Computed values

At the PBEsol level, the (11-20) face of hexagonal Mn$_2$BiAs (space group P-6m2, hexagonal) (d$_{slab}$ = 3.8 Å) shows a net magnetic moment of 1.48 μB/atom.
According to PBE, the (110) face of tetragonal NiFe (space group P4mm, tetragonal) (d$_{slab}$ = 3.5 Å) has a net magnetic moment of 1.80 μB/atom.
At the RPBE+U level, a sheet of Cr2ICl2Br3 shows a net magnetic moment of 0.75 μB/atom.
At the RPBE level, tetragonal FeNiTlS$_2$ (space group I-4m2, tetragonal) (remark: not the ground state) shows a net magnetic moment of 0.43 μB/atom.
According to r2SCAN, the (110) face of tetragonal MnFePtCo (space group P4mm, tetragonal) (d$_{slab}$ = 4.1 Å) has a net magnetic moment of 2.38 μB/atom.
At the vdW-DF-cx level, a (110) film of FePt (about 8 Å thick, with Co for the outermost Fe) shows a net magnetic moment of 1.41 μB/atom.
At the vdW-DF-C09 level, Co2AgCu4 (space group C2/m) shows a net magnetic moment of 0.46 μB/atom.
At the PBEsol level, the (001) face of tetragonal Fe$_4$Co (space group I4/mmm, tetragonal) (d$_{slab}$ = 21.1 Å) shows a net magnetic moment of 2.40 μB/atom.
In experiments on Ni (Fm-3m), the saturation moment per atom is 0.6158 μB (0 K, saturation magnetisation). According to r2SCAN, γ-Ni has a net magnetic moment of 0.73 μB/atom.
At the optB88-vdW level, the (010) face of orthorhombic CoPtNi (space group Imm2, orthorhombic) (d$_{slab}$ = 8.9 Å) shows a net magnetic moment of 0.95 μB/atom.
According to LDA+U, BaSrMn2O6 (space group P-6m2) (remark: not the ground state) has a net magnetic moment of 0.60 μB/atom.
According to PBEsol, the (11-20) face of trigonal MnZnS$_2$ (space group P3m1, trigonal) (d$_{slab}$ = 5.8 Å) (remark: not the ground state) has a net magnetic moment of 1.25 μB/atom.
At the PBE level, rhombohedral CoAl (space group R-3m, rhombohedral) shows a net magnetic moment of 0.39 μB/atom.
Experimentally, V4GaS8 (F-43m) has a saturation moment per atom of 0.062 μB. At the r2SCAN level, cubic V$_4$GaS$_8$ shows a net magnetic moment of 0.38 μB/atom.
At the PBEsol level, the (001) face of cubic Co (space group Fm-3m, cubic) (d$_{slab}$ = 15.6 Å) shows a net magnetic moment of 1.65 μB/atom.
According to LDA, a (001) thin film of Cr (about 10 Å thick, with manganese in place of the outermost chromium) (remark: doubtful) has a net magnetic moment of 0.76 μB/atom.
At the LDA+U level, trigonal MnZnOS (space group P3m1, trigonal) shows a net magnetic moment of 1.25 μB/atom.
At the PW91 level, the (110) face of bcc Fe (space group Im-3m, cubic) (d$_{slab}$ = 4.0 Å) shows a net magnetic moment of 2.57 μB/atom.
According to optB88-vdW, the (010) surface of CrTiHfN3 (space group Imm2) (8.6 Å film) has a net magnetic moment of 0.40 μB/atom.
At the r2SCAN level, hexagonal Mn$_9$InGa$_2$ (space group P-62m, hexagonal) shows a net magnetic moment of 2.14 μB/atom.
At the LDA level, the (100) face of tetragonal ZrCoNiSi$_2$ (space group I-4m2, tetragonal) (d$_{slab}$ = 7.4 Å) shows a net magnetic moment of 0.00 μB/atom.
At the PBE level, a 2D sheet of trigonal MnCl$_3$ (space group P3$_2$12, trigonal) (2 layers thick) (remark: not the ground state) shows a net magnetic moment of 1.00 μB/atom.
According to PBE, a 2D sheet of Cr$_2$Br$_5$Cl has a net magnetic moment of 0.75 μB/atom.
At the r2SCAN+rVV10 level, V2TaNbO8 (space group Pm) shows a net magnetic moment of 0.31 μB/atom.
According to PBE, the (11-20) face of rhombohedral NiPd (space group R-3m, rhombohedral) (d$_{slab}$ = 4.0 Å) has a net magnetic moment of 0.58 μB/atom.
According to PBE, the (11-20) face of rhombohedral AuFeSe$_2$ (space group R3m, rhombohedral) (d$_{slab}$ = 4.1 Å) has a net magnetic moment of 1.00 μB/atom.
At the RPBE level, monoclinic PtNi$_4$ (space group C2/m, monoclinic) shows a net magnetic moment of 0.60 μB/atom.
When FeB (Pnma) is measured, the saturation moment per atom is 0.56 μB (FeB type, bulk magnetic measurements). At the PBEsol level, orthorhombic FeB (space group Pnma, orthorhombic) shows a net magnetic moment of 0.55 μB/atom.
At the PBEsol level, cubic MnFe (space group Pm-3m, cubic) shows a net magnetic moment of 1.52 μB/atom.
Measurements on CoFe (Pm-3m) find a saturation moment per atom of 2.4 μB (nearly complete atomic order). At the LDA level, orthorhombic CoFe (space group Imma, orthorhombic) shows a net magnetic moment of 2.14 μB/atom.
According to PBEsol, the (110) face of Heusler FeCo$_2$Ge (d$_{slab}$ = 4.0 Å) has a net magnetic moment of 1.27 μB/atom.
At the PBE level, orthorhombic RhCo$_2$Ni$_2$ (space group Immm, orthorhombic) shows a net magnetic moment of 1.09 μB/atom.